r²SCAN gives Ni2MgY2Lu4 (Immm, #71) a volume of 24.2 Å³ per atom. r2SCAN+rVV10 gives FeMnCsS3 (C2221, #20) a volume of 25.5 Å³ per atom. r²SCAN predicts that Mo2BC (Cmcm, #63) has a volume of 10.3 Å³ per atom. PBE predicts that BiOF (P3121) has a volume of 16.4 Å³ per atom. As measured, BiOF (P4/nmm) has a volume of 14.57 Å³/atom (diffraction). r²SCAN predicts that Sr2CuFeN2 (P42/mnm) has a volume of 17.6 Å³ per atom. r2SCAN+rVV10 gives LuYCl6 (Cc) a volume of 29.1 Å³ per atom. r²SCAN predicts that Fe7Zn (Im-3m) has a volume of 11.9 Å³ per atom. r²SCAN gives Mn2CuBe6 (P-3m1) a volume of 9.3 Å³ per atom.